Q: What does HSE06@PBE give for trigonal Al1 In5 N6 [P31m]?
A: The calculated smallest direct gap is 1.213 eV.

Task: estimate the HSE06 result for tetragonal Hf1 O2 [P4_2/mnm] (on the lattice of VO2).
Answer: calculated smallest direct gap 5.664 eV
As measured, unstrained Hf1 O2 (monoclinic, P21/c) has a smallest direct gap of 5.61 eV (powder, 300 K, diffuse reflectance).

Q: What does PBE+rVV10L give for monoclinic Hf1 O6 Sn1 Sr2 [C2/m] (at 1.5 GPa)?
A: The calculated smallest direct gap is 4.007 eV.

Q: What does PBE+U give for tetragonal Bi1 Cu2 Ga1 Se4 [I-4]?
A: The calculated smallest direct gap is 1.452 eV.

Task: estimate the PBE+D3 result for a two-dimensional structure of As (-2% biaxial strain in its plane).
Answer: calculated smallest direct gap 0.583 eV

Task: estimate the PBE result for HfZrO4 [I41/a] (+1% uniaxial strain along [001], other dimensions held).
Answer: calculated smallest direct gap 4.373 eV

Q: What does RPBE give for orthorhombic O3 Pt1 Zn1 [Cmcm] (at 4 GPa)?
A: The calculated smallest direct gap is 1.576 eV.

Q: What does PBE give for Mg2CdZnS4 [Pm] (+2.25% biaxial strain in the (010) plane)?
A: The calculated smallest direct gap is 1.907 eV.